DFT results

Formula  Symmetry  Case  Method  Average volume per atom [Å^3/atom]  measured
SrScO  P2/m  no spin  DFT (r2SCAN)  26.7  -
V$_{3}$SnC  Pm$\bar{3}$m  -  DFT (r2SCAN)  13.7  -
Dy2Mn3Si  R-3m  -  DFT (r2SCAN)  18.8  -
W$_{3}$O$_{5}$  Pnma  -  DFT (r2SCAN)  12.4  -
YMoO$_{3}$  R3c  -  r2SCAN+U  13.0  -
Li2Sc3P3S  R3m  -  DFT (r2SCAN)  17.5  -
KGaTe$_{2}$  I$\bar{4}$2d  -  hybrid DFT (HSE06)  37.0  -
Nb8C  P4/mmm  -  DFT (r2SCAN)  16.8  -
Nb5CrC5  Cm  -  DFT (r2SCAN)  11.9  -
NaLi$_{2}$Ti$_{3}$H$_{3}$F$_{18}$  P1  -  DFT (r2SCAN)  12.5  -
Ni$_{3}$Pd$_{4}$Ga  Im$\bar{3}$m  -  DFT (PBEsol)  12.9  -
Fe$_{2}$CoCu  P4/mmm  -  DFT (r2SCAN)  11.7  -
Sc$_{3}$MoN$_{5}$  C2/m  -  DFT (r2SCAN)  12.3  -
Bi$_{3}$O$_{4}$  P1  -  r2SCAN+rVV10  17.9  -
CuAgC  P2/m  -  DFT (r2SCAN)  12.7  -
GaSbSe$_{3}$  P2$_{1}$/c  no spin  r2SCAN+rVV10  27.4  -
Fe$_{2}$Ni$_{2}$Ir  P2/m  -  DFT (r2SCAN)  12.0  -
Ag$_{12}$CuAu$_{3}$Te$_{6}$S$_{2}$  R32  -  r2SCAN+rVV10  22.1  -
MnAu2Sn3  C2221  -  DFT (r2SCAN)  22.4  -
lithium manganese(III) oxide  I$\bar{4}$2d  -  hybrid DFT (HSE06)  10.1  LiMnO2 (Pmmn): volume = 9.24 Å³/atom (diffraction)
Cr2Bi3  P21/c  -  r2SCAN+rVV10  26.1  -
Al$_{2}$GeSiTe$_{6}$  R3  -  r2SCAN+rVV10  29.2  -
2H-niobium diselenide  P6$_{3}$/mmc  -  r2SCAN+rVV10  22.3  volume = 21.44 Å³/atom (diffraction)
BiSeO$_{2}$  P$\bar{1}$  -  r2SCAN+rVV10  17.5  -
VMo$_{3}$N$_{4}$  P$\bar{6}$m2  -  DFT (r2SCAN)  9.7  -
CoGeMoSe6  P1  -  r2SCAN+rVV10  23.1  -
Y3O3TeCl  P4/nmm  -  r2SCAN+rVV10  18.1  -
Ba$_{2}$LaWO$_{6}$  P2$_{1}$/c  -  r2SCAN+U  16.1  -
Sc$_{2}$GeSe$_{4}$  Fd$\bar{3}$m  -  r2SCAN+rVV10  25.5  -
Pt$_{2}$CrTiO$_{6}$  Pm  -  r2SCAN+U  10.9  -
CaRuInGe2  P4/nmm  no spin  DFT (r2SCAN)  20.9  -
Ti$_{5}$N$_{4}$  I4/m  -  DFT (r2SCAN)  10.5  -